DFT results

ZrNbN2 [P4/mmm, no. 123] (-1% uniaxial strain along [001]) was studied in rev-vdW-DF2, where its average volume per atom equals 11 Å^3/atom. Within DFT (PBEsol), MgPbSn [Fmmm] (on the lattice of AgPbSn) is found to have a near-Fermi-level density of states (DOS, window half-width ≈ 0.2 eV) of 0.458 states/eV per atom. Y2AlN3 [P-3m1] (at 8 GPa) was studied in DFT (PBE), where its calculated lowest direct bandgap equals 1.409 eV. MoFe2B4 [Immm, no. 71] (-1% uniaxial strain along [010]) was studied in PET-OMat-S (machine-learned potential), where its average volume per atom equals 8 Å^3/atom. Measurements on unstrained MoFe2B4 (Immm) find a volume of 8.47 Å³/atom (diffraction).